DFT results

Within LAK, hexagonal MoReSe4 [P-6m2] is found to have an electronic DOS in a window of about ±0.2 eV centered on the Fermi energy of 0.535 states/eV per atom. Within SCAN, trigonal In3Ga2AlP6 [P3m1] is found to have a calculated minimum direct energy gap of 1.134 eV. Within DFT-r2SCAN, AlBAs2 [P-4m2] is found to have an atomic volume of 18.1 Å³ per atom. Within DFT (LDA), trigonal ordered AgCl0.25I0.75 [P3m1] (-1% [11-20] uniaxial strain) is found to have an atomic volume of 27.9 Å³ per atom. Within DFT-PBEsol, beta-quartz SiO2 (remark: without LO-TO splitting) is found to have a highest phonon wavenumber at q = 0 (without LO–TO splitting) of 1179 cm⁻¹. Experiment gives SiO2 (rutile (stishovite), P42/mnm) a highest zone-centre phonon of 967 cm⁻¹ (Raman scattering). Within MACE-MPA-0+D3(BJ) (machine-learned potential), orthorhombic AsCl3 [P2_12_12_1] is found to have an arithmetic mean of the Voigt and Reuss shear moduli of 2.43 GPa, an isotropic Young's modulus in the Voigt–Reuss–Hill (VRH) scheme of 6.37 GPa and a polycrystalline Poisson's ratio ν (Hill average) of 0.310. orthorhombic HfZrN [Cmmm] (at 4 GPa) was studied in DFT-PBEsol, where its longest Zr–neighbour distance in the first coordination sphere equals 2.234 Å and its relative volume variation equals -1.911 %. cubic InAlC [F-43m] was studied in r²SCAN+SOC (remark: doubtful), where its average electron speed at the Fermi level equals 11.32 10⁵ m/s. buetschliite (K2CaC2O6) was studied in mBJ, where its average electron effective mass equals 1.26 m_0. Within DFT-r2SCAN, monoclinic Au6In4SnBi [C2/m] (-3.6% (010) biaxial strain, out-of-plane dimension fixed) (remark: doubtful: a control may not isolate what it is meant to, or may not be quite as described) is found to have an electronic DOS in a window of about ±0.4 eV centered on the Fermi energy of 0.364 states/eV per atom. Within PBE+D3(BJ), trigonal NbS2 [P-3m1] is found to have an atomic volume of 18.2 Å³ per atom. tetragonal Sc2Pd3Al3 [P-4m2] (+0.75% (001) biaxial strain) was studied in MACE-MPA-0 (machine-learned potential), where its atomic volume equals 16.7 Å³ per atom.